At the HSE06 level, TaCrSrBaO₆ in F4̄3m, cubic (remark: not the ground state) shows an a of 7.963 angstrom, a ρ of 7.286 g/cm³, a mean nearest-neighbour (NN) spacing of 2.151 angstrom, a shortest O nearest-neighbour distance of 1.983 angstrom and a maximum distance from O to its first-shell neighbors of 1.999 angstrom.

At the r²SCAN level, GaHg₂AgSe₂S₂ in Fmm2, orthorhombic shows an avg. distance from S to its 4 NNs of 2.506 angstrom.

At the AM05 level, Ru₅Ti in P6̄2m, hexagonal shows a volume per atom of 14 Å³/atom.

According to PBEsol, InCd₂PN₄ in Pmn2₁, orthorhombic (remark: without LO-TO splitting) has a highest optical phonon frequency at Γ of 890 cm^-1.

At the WC level, AuNa₃Te₂ in R3̄c, rhombohedral shows a Debye temperature from elastic constants of 142.4 K.

At the AM05 level, IrHfSi₂ in Pmn2₁, orthorhombic shows a density of electronic states g(E) within roughly 0.2 eV on either side of the Fermi level of 0.403 states/eV per atom.

According to PBEsol, Fe₂SrSiP in I4mm, tetragonal has a density of electronic states g(E) within roughly 0.2 eV on either side of the Fermi level of 0.704 states/eV per atom, a Voigt–Reuss–Hill shear modulus of 72.48 GPa, a Hill-averaged Young's modulus of 170.2 GPa, a stiffness matrix element C11 of 233.2 GPa, a stiffness matrix element C12 of 65.79 GPa and a stiffness matrix element C13 of 49.60 GPa.

At the r²SCAN level, TaZr₃C₂N₂ in R3̄m, rhombohedral (+3% biaxial strain in the (0001) plane) shows a volume per atom of 13 Å³/atom.

According to PBEsol, Al₂Ru₇ in P3̄m1, trigonal has a magnetic moment per atom of 0.2 μB per atom.

According to PET-OMAD-S (machine-learned potential), PbSi₄C₅ in I4̄, tetragonal has a K0 of 188 GPa.

At the vdW-DF-C09 level, MoW₂S₆ in Cm, monoclinic (+1.2% biaxial strain in the (001) plane) shows a computed band gap Eg of 1.0 eV.

At the r²SCAN level, BaMgAsF in P4/nmm (remark: doubtful) shows a lattice thermal conductivity κL along c at 300 K of 2.786 W m⁻¹ K⁻¹.

At the PET-OMat-S (machine-learned potential) level, Ce₃LiNa₂S₆ in C2/m, monoclinic shows a Voigt–Reuss–Hill shear modulus of 22.89 GPa, a Hill-averaged Young's modulus of 56.61 GPa, a maximum zone-centre vibrational frequency of the computational cell of 245.6 cm^-1, an E_mix (ref. NaCeS₂ and LiCeS₂, both R3̄m) of 7.498 meV/atom, a Poisson's ratio (Hill) of 0.237 and a longitudinal wave speed cL in a polycrystal of 4.172 km/s.

According to r²SCAN, chalcopyrite AgInSe2 in I-42d has an a of 6.151 angstrom, a c of 11.87 angstrom, a ρ of 5.627 g/cm³, a mean nearest-neighbour (NN) spacing of 2.621 angstrom and an avg. distance from Se to its 4 NNs of 2.633 angstrom. When AgInSe2 (I-42d) is measured, a = 6.102, c = 11.69 Å (chalcopyrite, 298 K) and the density is 5.81 g/cm³ (chalcopyrite, X-ray).

According to PBEsol, Cs₆OTe₂ in Fm3̄m, cubic has a lowest ω_opt(Γ) (< 0 if imaginary) of 21.05 cm^-1, an ε∞ (isotropic average) of 4.773, a κl,avg (300 K) of 0.349 W m⁻¹ K⁻¹, a lattice thermal conductivity (κxx + κyy + κzz)/3 at 300 K with one isotope per element of 0.349 W m⁻¹ K⁻¹, a zero-frequency electronic refractive index (directional average) of 2.185 and a Δn (ne − no) of 0.000.

At the MACE-MPA-0+D3(BJ) (machine-learned potential) level, TeAsBr in P6₃mc, hexagonal (on the lattice of TeAsCl) shows a lowest ω_opt(Γ) (< 0 if imaginary) of 30.29 cm^-1.

According to TPSS, ZnHgMg₂S₄ in P3m1, trigonal (remark: doubtful: it includes the strain energy of another functional's geometry) has a formation energy of -0.9 eV per atom.

According to r²SCAN, scheelite-type MoBaO₄ (+1.6% uniaxial strain along [100]) has a computed Eg (direct) of 4.478 eV. Experimentally, unstrained MoBaO4 (I41/a) has a band gap of 4.43 eV (Urbach fit of absorption edge).

According to PET-OMat-S (machine-learned potential), AlB₂N₃ in I4̄m2, tetragonal (+1% biaxial strain in the (001) plane) has a volume per atom of 7 Å³/atom.

At the r²SCAN+D4 level, SrO₃ in Aea2, orthorhombic shows a lowest ω_opt(Γ) (< 0 if imaginary) of 63.44 cm^-1, an ε∞ (isotropic average) of 2.869 and a zero-frequency electronic refractive index (directional average) of 1.694.

According to LDA, KNbO3 in Amm2 (+1.2% biaxial strain in the (001) plane) has an ε∞ (isotropic average) of 5.394 and a zero-frequency electronic refractive index (directional average) of 2.322. As measured, unstrained KNbO3 (Amm2) has an electronic permittivity of 4.69 and a refractive index of 2.2 (single crystal, at 633 nm).

According to HISS+SOC, Zn₄BaGeSi₂ in P4/mmm, tetragonal has a volume per atom of 19 Å³/atom.

At the PET-OMAD-S (machine-learned potential) level, Sc₄AsTe₃ in Cmmm, orthorhombic shows a volume per atom of 23 Å³/atom.

At the r²SCAN level, AlGa₂As₂Sb₅ in R3m, rhombohedral (remark: without LO-TO splitting) shows a highest optical phonon frequency at Γ of 299 cm^-1.

At the Stillinger-Weber (force field) level, Zn₃Cd₄S₆Se in R3m, rhombohedral (at 1 GPa) shows a volume per atom of 23 Å³/atom.

At the TASK level, SnPb₄STe₄ in R3m, rhombohedral shows a directionally averaged hole effective mass (harmonic mean) of 0.146 m₀.

At the PBEsol level, ZnGa2SeS3 in Cm shows a K0 of 49 GPa.

According to PBEsol, PtCr₅ in Cmmm, orthorhombic (remark: doubtful) has a lowest ω_opt(Γ) (< 0 if imaginary) of 73.78 cm^-1.

At the r²SCAN level, AgRuScY in P4mm, tetragonal shows a 300 K lattice-scattering resistivity in the basal plane of 20.15 uOhm cm, a phonon resistivity ρph parallel to c at T = 300 K of 9.808 uOhm cm, an EPC constant λ of 0.290 and a conduction-electron mean free path at 300 K of 9.309 nm.

At the r²SCAN level, BaMgAgGe2 in I-4m2 shows a volume per atom of 24 Å³/atom.

At the HSE06 level, CuRhTi in C2/c, monoclinic (remark: without LO-TO splitting) shows a highest optical phonon frequency at Γ of 282 cm^-1.

At the PBEsol level, CoGe₂ in I4/mcm, tetragonal shows a density of electronic states g(E) within roughly 0.4 eV on either side of the Fermi level of 0.455 states/eV per atom, a free-carrier plasma energy averaged over all directions of 4.866 eV, an in-plane Drude plasma frequency of 5.238 eV, a Drude plasma frequency for light polarized along c of 4.021 eV, a ρ0λ averaged over transport directions of 12.22 10⁻¹⁶ Ω m² and a basal-plane ρλ of 10.87 10⁻¹⁶ Ω m².